r2SCAN+U predicts that AgCl6CrK2 (space group P-3m1, #164) has a volume of 27.5 Å³ per atom.
r²SCAN predicts that Cu7Mn3O10 (space group C2/m, #12) has a largest atomic moment of 3.47 μB, a magnetisation of 0.36 T, a size of the spin polarisation at Fermi level of 67 % and a lead of parallel spins over the best other order of 22.4 meV per magnetic atom.
r2SCAN+rVV10 gives Ag2InLi4 (space group C2/m, #12) a volume of 16.4 Å³ per atom.
DD-r2SCANH with spin-orbit coupling gives BrLuO (space group P4/nmm, #129) a calculated band gap of 6.43 eV.
HSE gives ClLuO (space group P4/nmm, #129) a calculated least direct gap of 6.28 eV.
r²SCAN predicts that rhombohedral perovskite KNbO3 has a calculated band gap of 2.74 eV.
r²SCAN gives Rh11Pt7B2 (space group Pm) a density of 15.35 g/cm³, an energy above competing phases of 37 meV/atom, a cohesive energy of 5.69 eV/atom and a states at Fermi level of 1.39 per eV per atom.
r2SCAN+U predicts that BFNi2O3 (space group Pna2_1, #33) has a volume of 9.5 Å³ per atom.
r²SCAN predicts that OOs3Zr5 (space group P6_3/mcm, #193) has an energy above competing phases of 127 meV/atom and a states at Fermi level of 0.90 per eV per atom.
r²SCAN predicts that Mn2Fe2Rh4B (space group P4/mmm) has a density of 9.03 g/cm³, a cohesive energy of 5.05 eV/atom and a states at Fermi level of 0.39 per eV per atom.
HSE gives BaCoN (space group P6_3/mmc, #194) a calculated least direct gap of 2.39 eV.
r²SCAN predicts that AuMgSb (space group F-43m, #216) has a bulk modulus of 79 GPa.
GGA-PBE predicts that Cs3MnO4 (space group I-42m, #121) has a formation energy of -1.65 eV per atom.
HSE06+D3 gives Tl2LuYO4 (space group P3m1) a volume of 16.3 Å³ per atom.
r²SCAN predicts that ThNi8Si5 (space group I4/mcm) has a density of 8.10 g/cm³, an energy above competing phases of 16 meV/atom, a cohesive energy of 5.39 eV/atom and a states at Fermi level of 0.57 per eV per atom.
r²SCAN gives AlCaO4Y (space group P4/nmm, #129) a volume of 11.3 Å³ per atom.
r2SCAN+U gives La2O11Sr5V2 (space group I4/mmm, #139) a volume of 14.9 Å³ per atom.
r2SCAN+U predicts that Co2F10Mn3 (space group C2/m, #12) has a volume of 12.3 Å³ per atom.
GGA-PBE predicts that K2O7S2 (space group P1, #1) has a density of 2.17 g/cm³. Experimentally, K2O7S2 (C2/c) has a density of 2.512 g/cm³ (298 K).
HSE gives K3LaP6 (space group R-3c) a calculated band gap of 0.87 eV.
PET-OMat, Reuss's bound at 300 K, on a structure that the potential relaxed and DFT didn't gives B6CeFeTc (space group Imm2, #44) a Reuss bulk modulus at 300 K by a learned potential of 231.9 GPa.
r2SCAN+rVV10 predicts that Cd3MnTe4 (space group Pnma, #62) has a density of 5.54 g/cm³, an energy above competing phases of 31 meV/atom and a cohesive energy of 2.68 eV/atom.
r²SCAN gives BaCuSb2 (space group P4/nmm) a formation energy of -0.63 eV per atom.
r²SCAN predicts that CaAuAs (space group I41md) has a shear modulus of 21 GPa and a Young's modulus of 57 GPa.
r²SCAN gives CdNaP (space group F-43m, #216) a density of 4.26 g/cm³ and a cohesive energy of 2.26 eV/atom.
r²SCAN predicts that BRh6Sc2 (space group Fm-3m, #225) has a shear modulus of 99 GPa and a Young's modulus of 258 GPa.
r²SCAN predicts that YCoGa5 (space group P4/mmm) (element: Li) has a mean binding energy of Li in the voids of -0.02 eV per atom, a mean voltage on filling with Li of -0.02 V, a swelling on filling with Li of 20.7 %, a Li atoms taken up per formula unit of 2 and an energy above rivals once filled with Li of 123 meV per atom.
diffusion Monte Carlo on cohesion (with LDA's fixed nodes, against r2SCAN) gives AlLi3O5Si (space group Pna2_1, #33) a correction by diffusion Monte Carlo to the cohesive energy of 0.04 eV per atom.
r²SCAN predicts that Pd4CuHg2Sn (space group Cmmm) has a formation energy of -0.26 eV per atom.
HSE gives Cl8ThZr (space group I-4m2, #119) a calculated band gap of 4.08 eV.
r²SCAN gives BeN2Zr (space group Pnma, #62) a volume of 9.4 Å³ per atom.
r2SCAN+rVV10 predicts that Br4K2Pd (space group P4/mmm, #123) has a calculated band gap of 1.33 eV. Experiment gives it an optical gap of 1.82 eV (single crystal, 8 K, optical absorption).